r2SCAN predicts that cubic Nb1 Ti2 Zr1 in F-43m has an atomic volume of 19.1 Å³ per atom.

r2SCAN gives tetragonal Co9 La1 Si4 in I4/mcm an atomic volume of 12.4 Å³ per atom.

r2SCAN gives tetragonal Ni2 Rh2 Zn1 in I4/mmm an atomic volume of 12.5 Å³ per atom.

r2SCAN gives cubic double perovskite barium bismuth oxide an atomic volume of 16.7 Å³ per atom. Experimentally, it has a volume of 16.90 Å³/atom (diffraction).

r2SCAN gives CaF2 in Fm-3m an atomic volume of 13.4 Å³ per atom. When CaF2 (Fm-3m) is measured, the volume is 13.59 Å³/atom (diffraction).

r2SCAN gives TiMoAl2 in P21/m an atomic volume of 15.4 Å³ per atom.

r2SCAN gives cubic N4 W1 Y2 in Fd-3m (non-spin-polarized) an atomic volume of 14.2 Å³ per atom.

r2SCAN gives monoclinic Ga2 O2 Ti1 in P2/m an atomic volume of 15.1 Å³ per atom.

r2SCAN gives hexagonal N6 Nb4 V1 in P-6c2 an atomic volume of 10.8 Å³ per atom.

r2SCAN+rVV10 gives TiSiOF6 in P21/c an atomic volume of 12.7 Å³ per atom.

r2SCAN gives hexagonal Rh1 Tc3 in P63/mmc an atomic volume of 14.0 Å³ per atom.

r2SCAN predicts that K4(SeS)(CO3) in P3m1 has an atomic volume of 23.4 Å³ per atom.

r2SCANh gives K7PbBi2B15O30 in R32 an atomic volume of 14.3 Å³ per atom. When it is measured, the volume is 13.91 Å³/atom (296 K, diffraction).

r2SCAN gives NiGa3O3 in Cm an atomic volume of 11.1 Å³ per atom.

r2SCAN+rVV10 predicts that MnP-type RhSb (non-spin-polarized) has an atomic volume of 18.4 Å³ per atom. Experiment gives RhSb (Pnma) a volume of 18.23 Å³/atom (diffraction).

r2SCAN gives monoclinic N4 W1 Zr2 in P21/m an atomic volume of 12.5 Å³ per atom.

r2SCAN+rVV10 gives PdC in P-1 an atomic volume of 11.9 Å³ per atom.

r2SCAN gives orthorhombic Cr3 Cs2 H12 K1 in Pmna an atomic volume of 13.8 Å³ per atom.

r2SCAN gives orthorhombic C1 Ti4 in Pmn21 an atomic volume of 14.9 Å³ per atom.

r2SCAN predicts that tetragonal Ni1 W1 in I41/amd has an atomic volume of 13.3 Å³ per atom.

r2SCAN+rVV10 gives PNSe in R3m (no spin) an atomic volume of 19.9 Å³ per atom.

r2SCAN gives monoclinic vanadium dioxide fluoride in C2 an atomic volume of 11.7 Å³ per atom.

r2SCAN+rVV10 predicts that trigonal Co1 Mn1 Se3 in P-3 has an atomic volume of 19.0 Å³ per atom.

r2SCAN gives LaAu3Zn5 in Pnma an atomic volume of 17.6 Å³ per atom.

r2SCAN gives monoclinic Se5 Sn2 Sr1 in P21/m an atomic volume of 28.7 Å³ per atom.

r2SCAN+rVV10 predicts that tetragonal Ag2 Cu1 O4 P1 in P4/nmm has an atomic volume of 13.7 Å³ per atom.

r2SCAN gives tetragonal Au1 Cu2 Ge1 in P4/mmm an atomic volume of 14.4 Å³ per atom.

r2SCAN predicts that rhombohedral Co3 Cu6 Ni1 in R3m has an atomic volume of 11.1 Å³ per atom.

r2SCAN predicts that monoclinic Ba1 Fe2 N4 Ni2 in Pm has an atomic volume of 12.9 Å³ per atom.

r2SCAN gives rhombohedral Al3 B6 Be1 H3 O16 in R3m an atomic volume of 7.0 Å³ per atom.

r2SCAN+U+rVV10 gives monoclinic O3 Pb2 Ti1 in Cm an atomic volume of 15.7 Å³ per atom.

r2SCAN predicts that trigonal In1 N1 Zr1 in P3m1 has an atomic volume of 17.1 Å³ per atom.